titanium molybdenum silicide TiMoSi [P4/nmm] by r2SCAN meta-GGA → frequency of the lowest Γ-point optical mode (negative values denote imaginary frequencies) 141.5 1/cm
MoRuNiAl intermetallic [F-43m], in the unit cell of TiRuNiAl by HSE06 hybrid DFT (remark: doubtful) → frequency of the lowest Γ-point optical mode (negative values denote imaginary frequencies) 153.1 1/cm
hafnon (HfSiO4), at a pressure of 10 GPa by r2SCAN meta-GGA → mean atomic volume 10.3 Å³ per atom [lab value: HfSiO4 (I41/amd) at ambient pressure: volume = 10.73 Å³/atom (diffraction)]
NaCl-type SrO, +2.25% [001] uniaxial strain by r2SCAN meta-GGA → computed min. direct gap 3.795 eV [lab value: unstrained SrO (NaCl structure, Fm-3m): smallest direct gap = 5.79 eV (2 K, at X)]
ordered BeSe0.25Te0.75 [P-4m2] by DFT (PBEsol) → direction-averaged n(0) 2.696
PbCd3S2Te2 [P3m1] by HSE12s → average electron effective mass 0.24 m₀
CoNi2Ga3 intermetallic [P4/mmm], at a pressure of 8 GPa by AM05 → electronic density of states near the Fermi level (within about 0.2 eV) 0.532 states/eV per atom
calcium lead tin telluride CaPb2SnTe4 [P4/mmm] by r2SCAN meta-GGA → E_form -0.79 eV per atom
potassium gold sulfide KAuS3 [C2/c] by HSE06 hybrid DFT (remark: without LO-TO splitting) → ω_max(Γ) 470 1/cm
Rh8CuAu intermetallic [P4/m] by DFT (PBEsol) → mean atomic volume 13.7 Å³ per atom
Au5Sn intermetallic [R32], -0.75% [0001] uniaxial strain by r2SCAN meta-GGA → mean atomic volume 18.4 Å³ per atom [lab value: unstrained Au5Sn (R32): volume = 17.88 Å³/atom (diffraction)]
MgSn2Bi2 [Cmc21] by MACE-MPA-0 (machine-learned potential) (remark: without LO-TO splitting) → ω_max(Γ) 154 1/cm